Simulation summary

compound	symmetry	system	functional	remark	ionisation energy [eV]	experiment
S2 Zr1	P6_3/mmc, no. 194	2D slab, 2-layer slab	PBE+D3(BJ)	-	6.6	S2 Zr1 (P-3m1): ionisation energy = 6.9 eV (single crystal, (001) face, photoemission threshold)
Cs1 I1	-	thin (110)-oriented layer, thickness ~11 Å, K replacing the outermost Cs atoms	HSEsol	-	6.2	-
ZrSnS4	Imma	(110) surface, 10.2 Å film	HSE06@PBE	-	6.8	-
Hf2PSeSCl	-	sheet	HSE06	doubtful	5.7	-
O3 Sn1 Zn1	C2/m, no. 12	(001) facet, 15.3-Å-thick slab	PBE	-	7.7	-
Bi3SbSe6	-	sheet	r2SCAN	doubtful	6.0	-
Al1 As1 Ga2 Sb2	Imm2, no. 44	(100) facet, 8.6-Å-thick slab	revTPSS	-	4.7	-
wurtzite HgTe	-	(10-10) facet, 12.0-Å-thick slab	PBEsol	-	4.9	HgTe (F-43m): ionisation energy = 5.5 eV (photoelectric threshold)